First-principles data

crystal & symmetry & case & observed & method & remark & result \\
\hline
BaMg$_{4}$Ge$_{2}$Si & P4/mmm, No. 123 & - & - & HSE03 & - & computed band gap 0.00 eV \\
barium strontium calcium sulfide (Ba$_{2}$SrCaS$_{4}$) & P2/m, No. 10 & - & - & DD-r2SCANH & - & computed smallest direct gap 3.912 eV \\
MgYCo$_{4}$ intermetallic & F$\bar{4}$3m, No. 216 & - & - & HSEsol & doubtful: the run may have ended in a false, metastable or unconverged electronic or spin state; without LO-TO splitting & highest zone-center phonon frequency 281 cm⁻¹ \\
chalcopyrite CuBS$_{2}$ & - & (110) biaxial strain, ε = +1% & unstrained CuBS2 (I-42d): band gap 3.61 eV (powder, UV-Vis diffuse reflectance) & hybrid DFT (HSE06) & - & computed smallest direct gap 2.851 eV \\
platinum (Pt) & - & +3% axial strain in the [111] direction & - & SCAN+rVV10 & - & resistivity times mean free path, ρλ (in the basal plane) 3.415 10⁻¹⁶ Ω m²; resistivity times mean free path, ρλ (along c) 4.098 10⁻¹⁶ Ω m²; energy relative to the unstrained cell 4.382 meV/atom; uniaxial stress, positive in tension 3.959 GPa \\
V$_{8}$Au intermetallic & I4/mmm, No. 139 & (001) biaxial strain, ε = +1% & - & DFT (r2SCAN) & without LO-TO splitting & highest zone-center phonon frequency 338 cm⁻¹ \\
dimagnesium silicate (Mg$_{2}$SiO$_{4}$) & I$\bar{4}$2d, No. 122 & P = 3 GPa & Mg2SiO4 (Pnma) at ambient pressure: volume 10.37 Å³/atom (diffraction) & PET-OMAD-S (machine-learned potential) & - & volume 10.7 Å³ per atom \\
HfPtNiZn & F-43m & - & - & SOGGA & - & volume 14.7 Å³ per atom \\
RbZnAs & P-6m2 & - & - & DFT (r2SCAN) & - & formation energy -0.58 eV per atom \\
magnesium gold gallium sulfide (Mg$_{2}$AuGaS$_{4}$) & I$\bar{4}$2m, No. 121 & - & - & hybrid DFT (HSE06) & - & mean electron effective mass 0.22 electron masses \\
cesium potassium palladium carbide (CsKPdC$_{2}$) & P3m1, No. 156 & - & - & EV93 & - & mean electron effective mass 0.58 electron masses \\
zinc gallium oxide (Zn$_{2}$Ga$_{2}$O$_{5}$) & R3m, No. 160 & (10$\bar{1}$0) biaxial strain, ε = -1.5% & - & MACE-MPA-0 (machine-learned potential) & - & energy relative to the unstrained cell 3.172 meV/atom; mean in-plane stress, positive in tension -2.982 GPa \\